Computed values

With SevenNet-0 (machine-learned potential), we obtain for NiPd₃ (space group Pm3̄m) a Hill-averaged shear modulus G_H of 57.90 GPa, a VRH-averaged elastic modulus E of 157.8 GPa, a C11 of 225.9 GPa, a C12 of 174.2 GPa, a C44 of 98.49 GPa and a Poisson's ratio ν_H in the Hill approximation of 0.363. With HSE06@PBE, we obtain for rubidium hexafluoroarsenate (space group R3̄) a theoretical minimum direct band gap of 7.664 eV. Calculations on ordered Hf₀.₂₅Ti₀.₇₅N (space group C2/m) (under biaxial strain of -3% in the (100) plane) with r2SCAN yield a volume per atom of 9.7 Å3/atom. Calculations on rutile zinc fluoride with PBEsol+D3 yield a lowest optical-branch frequency at the BZ center (negative for an imaginary mode) of 31.82 cm^-1. Calculations on Cu2GaAlTe4 (space group I-4) with PET-MAD-S 1.6 (machine-learned potential) yield a lowest optical-branch frequency at the BZ center (negative for an imaginary mode) of 56.89 cm^-1. Calculations on LiPdGaF₆ (space group P3̄1c) (under biaxial strain of +1% in the (0001) plane) with PBEsol yield a volume per atom of 11.4 Å3/atom. With PBE+U, we obtain for NaPtFeO₃ (space group Fddd) an E_f of -1.10 eV/atom. Calculations on α-boron (space group R3̄m) with GW (G0W0 from PBE) yield a theoretical minimum direct band gap of 2.416 eV. In the lab, B (amorphous) shows a smallest direct gap of 2.08 eV (298 K, onset of direct absorption, tentative assignment, 0.37 um film, optical absorption). Calculations on SiGe (space group P3m1) (+1.5% biaxial strain in the (0001) plane, other dimensions held) with PET-OMAD-S (machine-learned potential) (remark: without LO-TO splitting) yield a highest optical phonon frequency at Γ of 450 cm^-1. As measured, Si0.5Ge0.5 (diamond-type random alloy, Fd-3m) has a highest zone-centre phonon of 490 cm⁻¹ (film, 300 K, Raman scattering). Calculations on B2 CoFe (space group Pm-3m) with LDA yield a net spin moment of 2.14 μB/atom. As measured, CoFe (Pm-3m) has a saturation moment per atom of 2.35 μB (CuZn type, 0 K, ordered state). With PBE+U, we obtain for TlVOF₃ (space group P2₁) a unit-cell parameter a of 5.391 Å, a lattice constant b of 5.339 Å, a cell parameter along the c axis of 6.681 Å and an interaxial angle β in the conventional cell of 90.50 degrees. With r2SCAN, we obtain for KMn₂Nb₃O₁₀ (space group P4/mmm) a theoretical band gap on the k-point mesh, which may exceed the true gap (0 if below 0.1 eV) of 1.34 eV.